1. AlB2-type scandium diboride, uniaxial strain ε = +1.5% along [0001]: HSE06 hybrid DFT atomic volume 10.1 A^3/atom [measured: unstrained ScB2 (P6/mmm): volume 10.08 Å³/atom (diffraction)]